* ordered Cd2BeS1.5Se1.5 (P3m1): DFT (PBEsol) formation energy -0.6 eV per atom
* MoRu11 (Pmm2), +3% uniaxial deformation along [100]: MS2 N(E) within ~0.4 eV of EF 0.805 states/eV per atom, strain energy Es 17.42 meV per atom, σ (uniaxial, tension positive) 13.24 GPa
* strontium lanthanum gallate (I4mm), biaxially strained by -0.5% in the (100) plane: DFT (PBEsol) cell volume per atom 13 A^3/atom
* B2 RuTi (Pm-3m): WC cell volume per atom 14 A^3/atom; vs experimental value: volume = 14.42 Å³/atom (diffraction)
* Li3Bi (P63/mmc): DFT (PBEsol) cell volume per atom 21 A^3/atom
* wurtzite MgTe (P63mc), -0.75% biaxial strain in the (0001) plane: MACE-MPA-0+D3(BJ) (machine-learned potential) strain energy Es 0.847 meV per atom, average in-plane normal stress (+ tensile, − compressive) -0.558 GPa
* PbSn3Ga4 (I-42m): DFT-LDA (remark: doubtful) N(E) within ~0.2 eV of EF 0.491 states/eV per atom
* NbHf2N3 (P-3m1), at the lattice parameters of Hf2ZrN3: revPBE N(E) within ~0.2 eV of EF 0.341 states/eV per atom
* ordered TlCl0.5I0.5 (Amm2): LDA (VWN) direction-averaged hole mass mh (harmonic mean) 0.346 m_e
* rhombohedral bismuth: DFT (PBEsol) cell volume per atom 34 A^3/atom; vs experimental value: volume = 34.99 Å³/atom (4 K, diffraction)
* SnFe3Ge (R3m): MACE-MPA-0 (machine-learned potential) (remark: without LO-TO splitting) top zone-centre optical mode 225 cm^-1
* CrMoSi2S2 (P2/m): DFT (PBE) (remark: not the ground state; doubtful: it includes the strain energy of another functional's geometry) formation energy -0.1 eV per atom
* silica (P6222), biaxially strained by -1% in the (0001) plane: DFT (PBE) (remark: doubtful) direction-averaged hole mass mh (harmonic mean) 2.992 m_e
* sinoite (disilicon dinitride oxide): RPBE formation energy -1.5 eV per atom; vs experimental value: formation enthalpy = -888 kJ/mol (powder, 298.15 K, Knudsen-cell mass spectrometry)
* ordered WZrS1.5Se2.5 (P3m1): vdW-DF-cx cell volume per atom 22 A^3/atom
* BaSb2 (Pa-3): DFT (PBEsol) cell volume per atom 44 A^3/atom; vs experimental value: BaSb2 (P21/m): volume = 35.13 Å³/atom (diffraction)
* MgCdSSe (P3m1), +3.6% uniaxial strain along [11-20], other dimensions held: PBEsol+D3(BJ) conduction-band effective mass 0.15 m_e
* ordered Sn0.5Si0.5C (Pmm2): DFT-LDA N(E) within ~0.2 eV of EF 0.347 states/eV per atom, ⟨vF⟩ 6.342 10⁵ m/s
* PdTe2 (P-3m1), -1% biaxial strain in the (0001) plane: PET-OMAD-S (machine-learned potential) (remark: without LO-TO splitting) top zone-centre optical mode 183 cm^-1
* LiInO (C2/m), under 2 GPa pressure: rev-vdW-DF2 cell volume per atom 16 A^3/atom
* NiRu (R-3m): DFT (PBEsol) cell volume per atom 12 A^3/atom
* TaAlSe4 (P-6m2): rev-vdW-DF2 N(E) within ~0.2 eV of EF 0.901 states/eV per atom
* GaAl5P6 (P31m), at the lattice parameters of Al5GaAs6: PET-MAD-S 1.6 (machine-learned potential) Voigt–Reuss–Hill shear modulus 44.45 GPa, E_VRH 104.1 GPa, C11 118.3 GPa, C12 27.82 GPa, C13 13.25 GPa, C33 129.3 GPa
* GaAgSSe (Amm2): r²SCAN+D3(BJ) (remark: doubtful: it includes the strain energy of another functional's geometry) formation energy -0.3 eV per atom
* TiMg2SiO6 (R-3), R-3 chemical order, 0% hetero-pairs: DFT (PBEsol) total-energy difference E − E(ordered R3) 1.391 meV per atom
* ScAgSe2 (R-3m): DFT-LDA computed E_gap 0.9 eV
* Ge5Si (Imm2): DFT-LDA computed smallest direct gap 0.848 eV
* ordered In0.25Ga0.25Sc0.5N (P-42m), at the lattice parameters of InGaAl2N4: WC computed E_gap 2.1 eV
* AlSb (F-43m), -3.6% biaxial strain in the (001) plane, other dimensions held: DFT (PBE) strain energy Es 30.23 meV per atom, average in-plane normal stress (+ tensile, − compressive) -4.769 GPa
* Cs2CdHgCl6 (Fm-3m): DFT (PBE) cell volume per atom 31 A^3/atom
* AlRuLa2O6 (P4/mmm), under 5 GPa pressure: DFT (PBE) magnetization M 0.1 μ_B/atom
* Al2YLuO6 (R32), under 3 GPa pressure: HSE06@PBE computed smallest direct gap 7.287 eV